DFT results

GGA-PBEsol gives Pt2PdNiSi4 (Pm) a calculated band gap of 0.0 eV. GW (G0W0@LDA) gives MgO (Fm-3m) a calculated band gap of 7.2 eV. As measured, MgO (Fm-3m) has a band gap of 7.8 eV (direct). vdW-DF-cx gives CaCuP (P63/mmc) (-0.5% biaxial strain in the (0001) plane) a calculated band gap of 0.0 eV. Experiment gives CaCuP (hexagonal, planar Cu-P sheets, P63/mmc) a band gap of 0.9 eV (film, optical transmission and reflection). PBE0@PBE predicts that an isolated sheet of indium triiodide has a calculated band gap of 3.5 eV.